EuMg2Sb2 (P-3m1) by PBE0 => cell volume per atom 30 Å3/atom; vs experimental value: volume = 29.49 Å³/atom (diffraction)
ceria (CeO2) (Fm-3m) by HSEsol => C33 419 GPa, C44 64.0 GPa, C66 64.0 GPa; vs experimental value: C44 = 60 GPa (Brillouin scattering)
olivine-type Mg2GeSe4 by MS2 => E_f -0.9 eV atom⁻¹
rhombohedral Sb2Te3 (R-3m) by PBEsol => E_f -0.1 eV atom⁻¹; vs experimental value: formation enthalpy = -56.5 kJ/mol (rhombohedral, 298 K)
cubic perovskite KMnF3 (Pm-3m) by B3LYP => local spin moment on Mn 4.24 μ_B; vs experimental value: ordered moment = 5 μB (perovskite, for Mn)
Dy-211 (BaDy2CuO5) by B3LYP => E_f -3.0 eV atom⁻¹
CsYCdSe3 (Cmcm) by PBE0 => cell volume per atom 32 Å3/atom; vs experimental value: volume = 30.91 Å³/atom (153 K, diffraction)
NbAu2 (P6/mmm) by LDA => cell volume per atom 16 Å3/atom; vs experimental value: volume = 16.69 Å³/atom (diffraction)